Calculated properties

InGa2B2P5 (space group I-4m2, tetragonal) (-0.5% (001) biaxial strain) was studied in PET-OMAD-S (machine-learned potential), where its volume equals 17 Å³/atom. Cd3In (space group Pm-3m, cubic) was studied in r2SCAN, where its volume equals 23 Å³/atom. MgZn4CuO6 (space group P3m1) was studied in PBE, where its volume equals 12 Å³/atom. Within PET-OMAD-S (machine-learned potential), GaAlSb2 (space group P-4m2, tetragonal) is found to have a volume of 29 Å³/atom. Na2Cr2MnO7 (space group P-421m, tetragonal) was studied in PBE+U, where its volume equals 15 Å³/atom. AlB3N3P (space group Pmm2, orthorhombic) (at p = 3 GPa) was studied in PBE+D3(BJ), where its volume equals 11 Å³/atom. AuInO2 (space group P63/mmc, hexagonal) was studied in PBE, where its volume equals 16 Å³/atom. As measured, unstrained GeBr4 (P21/c) has a volume of 34.68 Å³/atom (93 K, diffraction). Within SevenNet-0+D3(BJ) (machine-learned potential), GeBr4 (space group P-43m) (+4.5% biaxial strain in the (001) plane) is found to have a volume of 39 Å³/atom. Experimentally, PbTe (Fm-3m) has a volume of 33.61 Å³/atom (298 K, diffraction). altaite (PbTe) was studied in LDA, where its volume equals 32 Å³/atom. Within PBE, LaLuSc2O6 (space group I-42m, tetragonal) is found to have a volume of 13 Å³/atom. Hf2CoPt3Si4 (space group P-4m2, tetragonal) (+1.5% (001) biaxial strain) was studied in PBE, where its volume equals 16 Å³/atom. Experimentally, unstrained Ru2Si3 (P-4c2) has a volume of 13.47 Å³/atom (diffraction). Within SevenNet-l3i5 (machine-learned potential), tetragonal Ru2Si3 (space group P-4c2, tetragonal) (-0.75% (001) biaxial strain) is found to have a volume of 14 Å³/atom. SnSiO4 (space group Cmmm, orthorhombic) (-1% (001) biaxial strain) was studied in PBEsol, where its volume equals 10 Å³/atom. Within PBE, GeRuSe4 (space group Cmmm, orthorhombic) is found to have a volume of 23 Å³/atom. Within PBE, W2Fe4ZnSn (space group R-3m, rhombohedral) (without spin polarization) is found to have a volume of 13 Å³/atom. Within PBE, CaFeCoAs2 (space group I-4m2) is found to have a volume of 17 Å³/atom. YSc2InN4 (space group Pmm2) (+2.4% biaxial strain in the (001) plane) was studied in PBE, where its volume equals 13 Å³/atom. VPtNi (space group C2/c, monoclinic) was studied in PBEsol, where its volume equals 13 Å³/atom. Within PET-OMat-S (machine-learned potential), Ti2AlN4 (space group Fd-3m, cubic) (at p = 9 GPa) is found to have a volume of 10 Å³/atom. Hg6ZnSeTe6 (space group R3m, rhombohedral) (+2% (0001) biaxial strain) was studied in PET-OMAD-S (machine-learned potential), where its volume equals 34 Å³/atom. Within PET-OMat-S (machine-learned potential), Mn2Fe3Pt3 (space group Pmm2) is found to have a volume of 12 Å³/atom. Within PBEsol, Pb2TiSnO6 (space group Pmm2, orthorhombic) is found to have a volume of 13 Å³/atom. Experimentally, In2S3 (R-3c) has a volume of 21.83 Å³/atom (diffraction). In2S3 (space group R-3m, rhombohedral) was studied in PBE+D3(BJ), where its volume equals 22 Å³/atom. TiSiN2O (space group Cc, monoclinic) was studied in PBE, where its volume equals 14 Å³/atom. HfZr3C4 (space group Pm-3m) was studied in PET-OMat-S (machine-learned potential), where its volume equals 13 Å³/atom. Ta4VC5 (space group C2/m, monoclinic) (at p = 9 GPa) was studied in r2SCAN, where its volume equals 11 Å³/atom. As measured, TiC (Fm-3m) has a volume of 10.13 Å³/atom (diffraction). Within r2SCAN, rock-salt TiC (space group Fm-3m) is found to have a volume of 10 Å³/atom. Within PET-OMat-S (machine-learned potential), In3Al2P3As2 (space group Cm, monoclinic) (-0.75% (001) biaxial strain) is found to have a volume of 25 Å³/atom. LiScS2 (space group P3m1, trigonal) was studied in SevenNet-0+D3(BJ) (machine-learned potential), where its volume equals 20 Å³/atom. KGaBr3 (space group R3c, rhombohedral) was studied in PBE, where its volume equals 32 Å³/atom. Within rev-vdW-DF2, Si2C3 (space group R3m) is found to have a volume of 10 Å³/atom. Within SevenNet-l3i5 (machine-learned potential), SnGe3Se4 (space group Pm, monoclinic) is found to have a volume of 25 Å³/atom.